DFT results

We ran r2SCAN on rutile-type calcium bromide (space group P4₂/mnm, #136) (P = 1 GPa) and found that its change in volume is -3.125 %. We ran SevenNet-l3i5 (machine-learned potential) on Zn₄HfSnO₈ (space group P2/m, #10) and found that its lowest optical phonon at the zone centre (negative if imaginary) is 48.50 cm⁻¹. When Ru2CoNiPt4 (space group R-3m) is calculated with PBEsol, the formation energy is 0.29 eV per atom. When skutterudite EuRu₄P₁₂ is calculated with PBE+U, the largest spin moment on one atom is 6.630 μB. We ran PBE on In₃Ag₅S₄ (space group Cm, #8) (remark: doubtful: it relaxed to a cell whose proportions differ from the given one's by over 8%) and found that its volume is 28.2 Å³ per atom. We ran PET-OMat-S (machine-learned potential) on cubic SrTiO3 (space group Pm-3m) (+3% biaxial strain in the (001) plane) (remark: without LO-TO splitting) and found that its highest zone-center phonon frequency is 506 cm⁻¹. In experiments on unstrained SrTiO3 (cubic perovskite, Pm-3m), the highest zone-centre phonon is 546 cm⁻¹ (earlier experimental reports). We ran PBEsol on a freestanding sheet of Sb₂SeTe₂ (-0.5% uniaxial strain along the shortest lattice vector) (remark: doubtful) and found that its ionization potential is 5.45 eV. When Ba₂TaOsO₆ (space group P4/mmm, #123) is calculated with rSCAN (remark: doubtful: it includes the strain energy of another functional's geometry), the formation energy is -2.65 eV per atom. We ran PBE0@PBE on BaGa₂As₂ (space group P2₁/c, #14) and found that its computed smallest direct gap is 2.535 eV. We ran PBEsol on MoNi₂Al (space group Fm3̄m, #225) and found that its density of states within about 0.2 eV of the Fermi level is 0.827 states/eV per atom, its mean Fermi velocity is 3.264 10⁵ m/s, its shear modulus (Hill average) is 48.02 GPa, its Young's modulus (Hill average) is 134.2 GPa, its elastic constant C11 is 233.1 GPa and its elastic constant C12 is 209.1 GPa. When AlBP₂ (space group R3m, #160) is calculated with HSE06@PBE, the computed band gap is 1.32 eV. We ran r2SCAN on manganese silicon nitride (space group Pna2₁, #33) (+1% isotropic strain within the (010) plane) and found that its longest distance from N to its first shell of neighbours is 1.754 Å and its strain normal to the (010) plane is -0.805 %. When CaCu5-type GdCo₅ is calculated with PBE, the volume is 13.9 Å³ per atom. Measurements on it find a volume of 14.16 Å³/atom (diffraction). When Ga₂SbBN₄ (space group P6̄m2, #187) (in the Ga₂AlBN₄ lattice) is calculated with RPBE, the density of states within about 0.2 eV of the Fermi level is 0.187 states/eV per atom. When Hf₂WTiO₈ (space group Pm, #6) (-2.4% biaxial strain in (001), no Poisson relaxation) is calculated with r2SCAN, the net magnetic moment is 0.12 μB per atom. We ran PBEsol on NiAs-type MgTe (space group P63/mmc) and found that its static dielectric constant is 18.9. Experiment gives MgTe (β, wurtzite, P63mc) a static permittivity of 6.1. When NbW₂Mo₂ (space group Fmmm, #69) (+2% uniaxial deformation along [100]) is calculated with SCAN, the computed band gap is 0.00 eV. When disilicon dinitride oxide (space group Cmc2₁, #36) (+2% uniaxial deformation along [001]) is calculated with PBEsol+D3(BJ), the computed smallest direct gap is 5.273 eV. We ran HSE06@PBE on Ga₃PAs₂ (space group Cc, #9) and found that its computed band gap is 1.74 eV. When Li₂NbAsO₆ (space group R3, #146) is calculated with MACE-MPA-0 (machine-learned potential), the volume is 10.8 Å³ per atom. When LiNbO3-type zinc metastannate (space group R3c, #161) is calculated with PBE, the volume is 11.9 Å³ per atom. When ε-AuSn₂ (+0.75% isotropic strain within the (001) plane) is calculated with PBE, the volume is 25.7 Å³ per atom. Measurements on unstrained AuSn2 (Pbca) find a volume of 23.88 Å³/atom (diffraction). When layered hexagonal aluminum nitride is calculated with PBEsol (remark: doubtful), the lowest optical phonon at the zone centre (negative if imaginary) is 271.0 cm⁻¹. We ran PBEsol on MgZnO₂ (space group Pmc2₁, #26) (in the CdZnO₂ lattice) and found that its mean distance to the nearest neighbour is 2.072 Å and its mean distance from the Mg site to its 4 nearest neighbours is 2.084 Å. When MgCr₄O₈ (space group F4̄3m, #216) (ferromagnetic configuration) is calculated with PBEsol, the density of states within about 0.4 eV of the Fermi level is 0.501 states/eV per atom, the spin polarisation near the Fermi level is 99.99 % and the largest spin moment on one atom is 2.703 μB. We ran vdW-DF-cx on Sn6C5 (space group C2/m) and found that its density of states within about 0.4 eV of the Fermi level is 0.293 states/eV per atom. We ran CHGNet 0.3.0 (machine-learned potential) on Cd3S2Te (space group P3m1) (-2% biaxial strain in the (0001) plane) and found that its lowest optical phonon at the zone centre (negative if imaginary) is 19.30 cm⁻¹. When Cs₂FeCdSi₆N₆ (space group Fm3̄m, #225) is calculated with PBE, the volume is 28.3 Å³ per atom. When HgZn7SeTe7 (space group Pm) is calculated with Stillinger-Weber (force field), the lowest optical phonon at the zone centre (negative if imaginary) is 36.92 cm⁻¹. When half-Heusler lanthanum platinum bismuthide is calculated with LAK, the volume is 29.4 Å³ per atom. We ran PBEsol on SbAlN₂ (space group Pmc2₁, #26) and found that its lowest optical phonon at the zone centre (negative if imaginary) is 91.56 cm⁻¹. When PtPdSi (space group F4̄3m, #216) is calculated with r2SCAN, the density of states within about 0.2 eV of the Fermi level is 0.444 states/eV per atom and the mean Fermi velocity is 6.731 10⁵ m/s.